PtGe64 [R-3m], H in an interstitial position (H_i); a hydrogen-like model (on r2SCAN's band mass) (remark: a hydrogen-like estimate); position of the defect's donor level below E_CBM 0.00 eV; deepest defect transition level, from the nearer of the VBM and CBM 0.00 eV
Ba3V2O8 [R-3m], (0001) surface; r2SCAN+rVV10; surface energy γ 0.71 J/m2
RhAl15Bi8As8 [C2]; r2SCANh; volume per atom 26.6 Å^3/atom
zirconium tetrafluoride (ZrF4) [P2_1/c]; r2SCAN; density 4.62 g/cm³; energy above the convex hull of competing phases -1166 meV per atom; cohesion energy 5.89 eV/atom [experiment: ZrF4 (C2/c): cohesive energy 5.85 eV per atom (heats of formation); ZrF4 (monoclinic, C2/c): density 4.54 g/cm³]
perovskite dysprosium orthogallate, (100) slab; r2SCAN; surface energy γ 1.48 J/m2
Mn3CoSi4 [R3]; r2SCAN+rVV10; volume per atom 11.4 Å^3/atom
MoGa2 [Cmcm]; r2SCAN; E_form -0.18 eV/atom
W2NCl9 [P2_1/c]; r2SCAN+rVV10; computed energy band gap 1.84 eV
Ga2GeSe [I-42d], pH: 7; a Pourbaix diagram (r2SCAN, with tabulated energies of ions and oxides); thermodynamic driving force for aqueous decomposition at pH 7 and a potential of 1.23 V 4.41 eV/atom; fraction of non-O, non-H atoms dissolved or released as gas at pH 7 and 1.23 V 50 %; PBR based on oxygen-containing solid products (pH 7, 1.23 V) 0.6
Al2Te2Se [Cc]; r2SCAN+rVV10; net magnetic moment μ 0.00 μB per atom
Ac3Pt8Au [R3m]; r2SCAN; crystal elongation from the Wulff construction 1; particle flatness (Wulff model) 1.121; percentage area of the main crystallographic form in the equilibrium habit 23 %; weighted surface energy of the Wulff shape 1.24 J/m2; energy of formation of a 5 nm nanocrystal -0.770 eV/atom; sphericity of the equilibrium crystal shape 0.96
ordered Mg0.5Hg0.5S [P-4m2]; DD-r2SCANH with spin-orbit coupling; bandgap difference (lowest direct − fundamental, DD-r2SCANH) 0.00 eV